Calculated properties

* Fe<sub>7</sub>Ru intermetallic (#187), at 16 GPa: optB88-vdW V/N 10.2 A^3/atom
* LaHg<sub>5</sub> intermetallic (#191): DFT (PBEsol) mass density 12.74 g/cc, mean nearest-neighbor separation 3.026 angstrom, unit-cell parameter a 5.804 angstrom, lattice parameter c 5.100 angstrom, mean first-shell distance at the Hg site 3.001 angstrom
* scandium tantalum oxide ScTaO<sub>4</sub> (#65): SevenNet-l3i5 (machine-learned potential) shear modulus (VRH average) 87.81 GPa, Young's modulus E in the Hill approximation 228.9 GPa, Hill-averaged Poisson ratio 0.303, speed of sound (longitudinal, polycrystalline) 6.876 km s⁻¹, speed of sound (shear waves, polycrystal) 3.655 km s⁻¹, Debye characteristic temperature from elastic data 528.1 K
* Tl4ClBr3 (Cmmm): PET-MAD-S 1.6 (machine-learned potential) shear modulus (VRH average) 7.94 GPa, Young's modulus E in the Hill approximation 21.19 GPa
* silver zinc silicide AgZnSi (#187), on the lattice of CdZnSi: DFT (PBE) mean nearest-neighbor separation 2.653 angstrom, mean distance between the silver site and the 12 closest atoms 3.092 angstrom
* Al<sub>2</sub>Ga<sub>2</sub>O<sub>8</sub>Si (#8), -0.75% biaxial strain in the (001) plane: DFT-LDA directionally averaged hole effective mass (harmonic mean) 3.506 m_0
* gold phosphide Au<sub>2</sub>P (#227): DFT (PBE) density of states within about 0.2 eV of the Fermi energy 0.283 states/eV per atom
* titanium tantalum niobium carbide Ti<sub>3</sub>Ta<sub>2</sub>NbC<sub>6</sub> (#156), +1.6% biaxial strain in the (0001) plane: PET-MAD-S 1.6 (machine-learned potential) total energy per atom referenced to zero strain 7.910 meV/atom, direction-averaged in-plane stress σ<sub>ip</sub> (positive for tension) 7.363 GPa
* hexagonal diamond Sn, started as P63/mmc: GFN1-xTB (tight binding) V/N 34.5 A^3/atom [expt.: Sn (I41/amd): volume 27.05 Å³/atom (diffraction)]
* Al3PAs2 (Imm2), -1% uniaxial strain along [010]: DFT (PBEsol) unit-cell parameter a 3.967 angstrom, unit-cell parameter b 11.77 angstrom, lattice parameter c 5.628 angstrom, mass density 3.308 g/cc, mean nearest-neighbor separation 2.396 angstrom, smallest first-neighbour distance of aluminum 2.366 angstrom
* NaCl-type HgTe, started as R-3m: DFT (PBEsol) V/N 27.1 A^3/atom [expt.: HgTe (F-43m): volume 34.01 Å³/atom (diffraction)]
* Ge<sub>2</sub>O<sub>3</sub> (#63): rev-vdW-DF2 directionally averaged hole effective mass (harmonic mean) 1.701 m_0, shear modulus (VRH average) 50.40 GPa, Young's modulus E in the Hill approximation 119.1 GPa, Hill-averaged Poisson ratio 0.182
* BInP<sub>2</sub> (#115): DFT (PBE) Debye characteristic temperature from elastic data 449.4 K
* barium copper chromium fluoride Ba<sub>2</sub>CuCrF<sub>8</sub> (#69), -1.5% biaxial strain in the (100) plane: DFT (PBE) V/N 17.1 A^3/atom
* Mo<sub>2</sub>S<sub>4</sub>SeTeW, freestanding sheet, -3% biaxial strain in its plane: DFT (PBEsol) (remark: doubtful) conduction band minimum below the vacuum level 3.57 eV
* ordered In<sub>0.5</sub>Ga<sub>0.5</sub>As<sub>0.5</sub>Sb<sub>0.5</sub> (#25): PET-OMAD-S (machine-learned potential) shear modulus (VRH average) 24.59 GPa, Young's modulus E in the Hill approximation 63.35 GPa